First-principles data

Task: estimate the DFT-PBE result for Pb$_{3}$ZrSn$_{2}$O$_{9}$ (Amm2, No. 38).
Answer: electron effective mass 0.45 electron masses

Q: What does DFT-r2SCAN give for VFe$_{5}$O$_{8}$ (C2/m, No. 12)?
A: The largest spin moment on one atom is 4.000 μB.

Q: What does DFT (LDA) give for ZrAg5Sn2 (Pmm2)?
A: The volume is 18 Å³ per atom.

Task: estimate the DFT-PBEsol result for β-tin Ge (I4$_{1}$/amd, No. 141).
Answer: density 6.575 g/cm³, mean distance to the nearest neighbour 2.646 Å, lattice constant a 5.102 Å, lattice constant c 2.819 Å and mean distance from the Ge site to its 6 nearest neighbours 2.704 Å
Experimentally, Ge (diamond, Fd-3m) has a density of 5.35 g/cm³ (293 K).

Q: What does PET-OMat-S (machine-learned potential) give for monoclinic HfO$_{2}$ (+1.5% biaxial strain in the (100) plane)?
A: The volume is 12 Å³ per atom.
Experiment gives unstrained HfO2 (P21/c) a volume of 11.53 Å³/atom (diffraction).

Task: estimate the DFT-PBEsol result for NiPd (P$\bar{6}$m2, No. 187).
Answer: density of states within about 0.2 eV of the Fermi level 1.950 states/eV per atom, mean Fermi velocity 2.187 10⁵ m/s, spin polarisation near the Fermi level -80.91 % and largest spin moment on one atom 0.794 μB

Q: What does rSCAN give for B1 TiC?
A: The density of states within about 0.2 eV of the Fermi level is 0.130 states/eV per atom.

Task: estimate the PET-OMat-S (machine-learned potential) result for RuCoNi$_{2}$Al$_{4}$ (R$\bar{3}$m, No. 166) (+1.6% biaxial strain in the (0001) plane, other dimensions held).
Answer: energy relative to the unstrained cell 7.749 meV/atom and mean in-plane stress, positive in tension 6.045 GPa